{"formula": "Pd₄Ag₅", "sg": "#139", "xc": "LDA", "computed Eg [eV]": 0.00}
{"formula": "chalcopyrite BeCN₂", "xc": "HSE06+BSE", "n(589 nm) with excitonic effects": 2.195}
{"formula": "pyrite-type SiN₂", "case": "(001) face, t_film = 11.1 Å", "xc": "HSEsol", "computed lowest direct bandgap [eV]": 4.799}
{"formula": "Sr₂Ir₃CuGa₄", "sg": "#115", "case": "neutral interstitial H atom (Hᵢ), periodic cell with 30 atoms", "xc": "BEEF-vdW", "near-Fermi-level density of states (DOS, window half-width ≈ 0.4 eV) [states/eV per atom]": 0.458}
{"formula": "BaSrIn", "sg": "F-43m", "case": "(110) surface, 5.8 Å film", "xc": "r²SCAN", "E_vac − EF [eV]": 2.53}
{"formula": "SnGe₅SSe₅", "sg": "#6", "case": "neutral Ge-on-Se antisite (Ge_Se) (site 3 of 5), pure-element reservoirs, 24-atom supercell", "xc": "LDA", "remark": "doubtful: it includes the strain energy of another functional's geometry", "E_f [eV]": 1.65}
{"formula": "IrNiSi₄", "sg": "#166", "case": "Sb at the Si position (Sb_Si) (4-fold site), 1 out of 16", "xc": "LDA", "near-Fermi-level density of states (DOS, window half-width ≈ 0.4 eV) [states/eV per atom]": 0.268}
{"formula": "Ti₂Co₃Ni₄Al₅", "sg": "#99", "xc": "r²SCAN", "enthalpy of formation [eV per atom]": -0.54}
{"formula": "W₄AlSe₈", "sg": "#216", "case": "Cl at the Se position (Cl_Se) (4-fold site), 1 out of 16", "xc": "GGA-PBEsol", "remark": "doubtful: the cells may differ in a second way, such as a distortion that only some of them made, so their differences needn't come from the stated change", "near-Fermi-level density of states (DOS, window half-width ≈ 0.4 eV) [states/eV per atom]": 0.466}
{"formula": "Sn₈GeSi₇", "sg": "#81", "case": "In at the Sn position (In_Sn) (site 2 of 4), 1 out of 16", "xc": "PET-OMAD-S (machine-learned potential)", "substitutional energy [eV]": 0.26}
{"formula": "BaScB2O6", "sg": "R-3", "case": "C substituting for B, 1 in 8", "xc": "r²SCAN", "remark": "doubtful", "substitutional energy [eV]": 0.53}
{"formula": "Cu₂ZrS₃", "sg": "#11", "case": "two-dimensional structure, 3L", "xc": "r2SCAN+D3(BJ)", "E_vac − E_VBM [eV]": 5.47}
{"formula": "D019 Ti₃Sn", "sg": "#194", "xc": "r²SCAN", "enthalpy of formation [eV per atom]": -0.33}
{"formula": "Mg₂Zn₄Se₄TeS", "sg": "#8", "xc": "r²SCAN", "electron effective mass m* [m_0]": 0.17}
{"formula": "Sr₃Pt₇Au₂", "sg": "#12", "case": "neutral Pt-on-Au antisite (Pt_Au), periodic cell with 36 atoms", "xc": "r2SCAN+SOC", "near-Fermi-level density of states (DOS, window half-width ≈ 0.4 eV) [states/eV per atom]": 0.515}
{"formula": "U2Pt2In", "sg": "P4/mbm", "xc": "r²SCAN", "remark": "not the ground state", "magnetization M [Bohr magnetons per atom]": 0.90}
{"formula": "Li₃BaTa₄O₁₂", "sg": "#204", "xc": "MS1", "remark": "doubtful: the average over energy may be far from the value at the Fermi level itself, and can even change the other way", "near-Fermi-level density of states (DOS, window half-width ≈ 0.4 eV) [states/eV per atom]": 0.137}
{"formula": "AgAlS2", "sg": "P3m1", "case": "Se substituting for S (4-fold site), 12.5% Se", "xc": "HSE", "computed widest band gap in the vicinity of the Fermi level [eV]": 2.563, "computed highest occupied to lowest unoccupied eigenvalue gap [eV]": 2.563, "experiment": "undoped AgAlS2 (I-42d): band gap 3.13 eV (single crystal, room-temperature gap)"}
{"formula": "SnHgS₂", "sg": "#164", "case": "(112̄0) face, t_film = 3.6 Å", "xc": "HSE", "computed Eg [eV]": 2.50}
{"formula": "Sc₂Ag₂SnS₆", "sg": "#12", "case": "(010) face, t_film = 11.2 Å", "xc": "HSEsol", "E_vac − E_VBM [eV]": 5.95}
{"formula": "Ga₄NPAs₂", "sg": "#121", "xc": "r²SCAN", "elastic stiffness c44 [GPa]": 74.31, "VRH Poisson's ratio": 0.243, "Vickers hardness HV from an empirical formula [GPa]": 8.826, "longitudinal sound velocity vl (polycrystalline) [km s⁻¹]": 5.737, "transverse sound velocity vt of the polycrystalline aggregate [km s⁻¹]": 3.341, "Debye temperature from elastic constants [K]": 415.1}
{"formula": "NiTi", "sg": "#11", "case": "(100) face, t_film = 11.3 Å", "xc": "LDA", "E_vac − EF [eV]": 3.45}
{"formula": "BaAuO₂", "sg": "#12", "xc": "r²SCAN", "near-Fermi-level density of states (DOS, window half-width ≈ 0.4 eV) [states/eV per atom]": 1.117}
{"formula": "TiRu₄Al₃", "sg": "#139", "case": "neutral Al vacancy (V_Al) (site 2 of 2), pure-element reservoirs, 32-atom supercell", "xc": "GGA-PBEsol", "E_f [eV]": 4.49}
{"formula": "L12 Fe3Pt", "sg": "Pm-3m", "case": "(311) surface, 4.4 Å film", "xc": "GGA-PBEsol", "magnetization M [Bohr magnetons per atom]": 2.23}
{"formula": "HfTi5NbN7", "sg": "Imm2", "xc": "HSE", "near-Fermi-level density of states (DOS, window half-width ≈ 0.4 eV) [states/eV per atom]": 0.323}
{"formula": "La₂PtPd₂", "sg": "#71", "case": "(001) face, t_film = 4.0 Å", "xc": "r²SCAN", "near-Fermi-level density of states (DOS, window half-width ≈ 0.2 eV) [states/eV per atom]": 1.014}
{"formula": "Hf₃Ta₂NbC₆", "sg": "#156", "case": "Sc at the Ta position (Sc_Ta) (site 1 of 2), 1 out of 6", "xc": "HSE", "near-Fermi-level density of states (DOS, window half-width ≈ 0.4 eV) [states/eV per atom]": 0.206}
{"formula": "CsNdS₂", "sg": "#166", "xc": "LDA", "near-Fermi-level density of states (DOS, window half-width ≈ 0.2 eV) [states/eV per atom]": 3.375, "mean Fermi velocity ⟨vF⟩ [10⁵ m/s]": 0.304, "electron spin polarization in an energy window around EF [%]": 100, "largest local spin magnetic moment μ_spin [μ_B]": 3.077}
{"formula": "MnCo₂Ga₃", "sg": "#123", "xc": "r²SCAN", "elastic stiffness c13 [GPa]": 128.9, "elastic stiffness c33 [GPa]": 164.8, "elastic stiffness c44 [GPa]": 105.9, "largest local spin magnetic moment μ_spin [μ_B]": 3.336, "VRH Poisson's ratio": 0.301, "longitudinal sound velocity vl (polycrystalline) [km s⁻¹]": 5.300}
{"formula": "Y₅Ir₄In", "sg": "#123", "case": "neutral Ir vacancy (V_Ir) (13-fold site), pure-element reservoirs, 40-atom supercell", "xc": "r2SCAN+SOC", "remark": "doubtful: it includes the strain energy of another functional's geometry", "E_f [eV]": 1.52}
{"formula": "Zr₃TiTa₆Si₈", "sg": "#1", "xc": "GGA-PBEsol", "near-Fermi-level density of states (DOS, window half-width ≈ 0.4 eV) [states/eV per atom]": 0.373, "energy relative to the composition-weighted average of Ti₂Ta₃Si₄ and Zr₂Ta₃Si₄ in their P21/c forms [meV/atom]": 2.770}